Computed values

At the r2SCAN+D3(BJ) level, In₃TeSeS [No. 8] (P = 4.5 GPa) shows a hole conductivity effective mass (directional harmonic mean) of 0.301 m0.
Experiment gives unstrained MgTiO3 (geikielite, R-3) a band gap of 3.7 eV. At the PBEsol level, MgTiO₃ [No. 12] ((001) plane strained biaxially by +1.5%) shows a calculated electronic band gap of 2.83 eV.
According to AM05, Fe2CO [R-3m] has a mean density of states in a window of roughly ±0.2 eV centred on E_F of 0.870 states/eV per atom, an average v_F of 1.978 10⁵ m/s, a spin polarisation of the electronic states near the Fermi level of -77.36 % and a largest atomic spin magnetic moment of 1.748 μB.
At the CHGNet 0.3.0 (machine-learned potential) level, In₂V₂O₃S₃ [No. 5] ((001) plane strained biaxially by +1.6%) shows a volume of 18.0 Å³/atom.
According to LDA+U, Ba₃VMnO₈ [No. 160] (using the Sr₃VMnO₈ cell parameters) has a net magnetic moment μ of 0.15 μ_B/atom.
At the HSE06 level, Sc₂InAlN₄ [No. 10] shows a calculated electronic band gap of 2.63 eV.
According to PBEsol, Ti₄Ga₃Al [No. 47] has a volume of 15.2 Å³/atom.
At the PBE+U level, Pb₂CoF₆ [No. 64] shows a formation enthalpy of -2.54 eV atom⁻¹.
When MnFeCoNi (fcc, Fm-3m) is measured, the saturation moment per atom is 0.19 μB (as-cast, not at 0 K). According to vdW-DF-cx, MnFeCoNi [Pmm2] has a net magnetic moment μ of 0.88 μ_B/atom.
At the PBE level, BaMnPbBi [No. 44] (+3.6% [001] uniaxial strain, lateral dimensions fixed) shows a net magnetic moment μ of 0.02 μ_B/atom.
According to r²SCAN, Mn₂HgTe₃ [No. 119] (NSP calculation) has a volume of 27.3 Å³/atom.
According to SevenNet-l3i5+D3(BJ) (machine-learned potential), Mg4CdO5 [Immm] (at 2 GPa) (remark: without LO-TO splitting) has a highest optical phonon frequency at Γ of 625 cm-1.
At the PET-OMat-S (machine-learned potential) level, NbMo [R-3m] shows a relative energy vs. the P2/m polymorph of 320.9 meV per atom.
At the PET-MAD-S 1.6+D3(BJ) (machine-learned potential) level, an ultrathin sheet of CuInS₂ shows a formation enthalpy of -0.35 eV atom⁻¹.
According to PBE, Zn4InGaO7 [P63/mmc] has a calculated min. direct gap of 0.967 eV.
In experiments on CuCl (F-43m), the band gap is 3.39 eV (2 K). According to GW (G0W0@PBE), β-CuCl has a calculated min. direct gap of 1.672 eV.